Computed values

When spinel ZnGa2O4 (space group Fd-3m) is calculated with r2SCAN, the ⟨ε∞⟩ is 3.845, the long-wavelength index of refraction (isotropic average) is 1.961 and the refractive index difference ne − no is 0.000. Experiment gives it an electronic permittivity of 3.78 (single crystal, infrared ellipsometry) and a refractive index of 1.91 (spectroscopic ellipsometry).
When orthorhombic MgNiO2 (space group Pmmm) is calculated with rigid-ion Morse (force field), the volume is 9.4 Å³/atom.
When alpha-PbO2-type GeO2 (biaxially strained by +1.5% in the (001) plane, cell otherwise fixed) is calculated with PBEsol, the total energy per atom referenced to zero strain is 6.724 meV atom⁻¹ and the mean in-plane stress σ∥ (positive = tensile) is 7.472 GPa.
When tetragonal CaOsPtSi2 (space group I-4m2) is calculated with HSE06, the c33 is 231.7 GPa, the c44 is 85.76 GPa, the ν_VRH is 0.231, the polycrystalline longitudinal elastic wave velocity vl is 5.431 km s⁻¹, the vt (polycrystal) is 3.213 km s⁻¹ and the Debye temperature from elastic constants is 413.6 K.
We ran r2SCAN+SOC on rhombohedral LaYBi2 (space group R-3m) (biaxial ε∥ = -0.5%, (10-10) plane) and found that its average DOS within approximately ±0.2 eV of the Fermi level is 0.152 states/eV per atom, its mean Fermi speed is 6.139 10⁵ m/s, its total energy per atom referenced to zero strain is 0.500 meV atom⁻¹ and its mean in-plane stress σ∥ (positive = tensile) is -0.473 GPa.
When cubic MgHfIrAl (space group F-43m) (fixed MgHfIrGa cell) is calculated with SevenNet-0 (machine-learned potential), the lowest zone-centre optic mode frequency (negative when imaginary) is 61.00 1/cm.
We ran SevenNet-0 (machine-learned potential) on orthorhombic ScPdIn (space group Cmcm) and found that its lowest zone-centre optic mode frequency (negative when imaginary) is -40.40 1/cm.
We ran LDA on tetragonal Al2GeS (space group I-42d) (biaxial ε∥ = -1%, (110) plane) and found that its total energy per atom referenced to zero strain is 1.940 meV atom⁻¹ and its mean in-plane stress σ∥ (positive = tensile) is -1.479 GPa.
When rhombohedral CaPbF6 (space group R-3) is calculated with PBEsol (remark: doubtful: it relaxed to a cell whose proportions differ from the given one's by over 8%), the average electron effective mass is 1.02 m0.
When CuGa2AsS2 (space group I-4m2) (+1% uniaxial strain along [100]) is calculated with PBEsol+D3(BJ), the volume is 19.6 Å³/atom.
We ran r2SCANh on hexagonal KZnP (space group P63/mmc) and found that its theoretical VBM–CBM gap is 1.86 eV.
When tetragonal Rb2CrH5 (space group P4/mmm) is calculated with r2SCAN+rVV10 (remark: not the ground state), the ΔHf is -0.24 eV atom⁻¹.
We ran LDA on orthorhombic K2Li2SnTe4 (space group Fmm2) (remark: doubtful: it includes the strain energy of another functional's geometry) and found that its ΔHf is -0.79 eV atom⁻¹.
We ran LDA on MgThI6 (space group P-31m) and found that its theoretical VBM–CBM gap is 2.30 eV.
When rhombohedral AgRhSe2 (space group R-3m) is calculated with SCAN, the average DOS within approximately ±0.2 eV of the Fermi level is 0.142 states/eV per atom.
We ran r2SCAN on Mg2SiO4 (space group Fd-3m) (+3% biaxial strain in the (110) plane, other dimensions held) and found that its total energy per atom referenced to zero strain is 23.04 meV atom⁻¹ and its mean in-plane stress σ∥ (positive = tensile) is 12.30 GPa.